First-principles data

Compound; Symmetry; System; expt.; Functional; Volume [Å³/atom]
ZnTe; R3m; -; ZnTe (F-43m): volume 28.22 Å³/atom (diffraction); Stillinger-Weber (force field); 28.4
LuScCu2O2Se2; P4mm; -4.5% uniaxial strain along [110]; -; PBEsol; 14.7
tetragonal ordered TaMo₀.₇₅W₀.₂₅; P4/mmm; -; -; PBEsol; 16.4
monoclinic AgAlSe₂SiTe₂; C2; ordered, space group C2, 33% unlike pairs; -; PBEsol; 27.2
Ni2S3; R-3; -; -; PBEsol; 14.4
trigonal AuBi₄CuIn₂; P3m1; -; -; BEEF-vdW; 29.5
FePd4Ni4; C2/m; +2% biaxial strain in the (100) plane; -; EAM (force field); 13.3
tetragonal Ni₃Ti₅; P4/mmm; -2.4% biaxial strain parallel to (001); -; SevenNet-0 (machine-learned potential); 14.0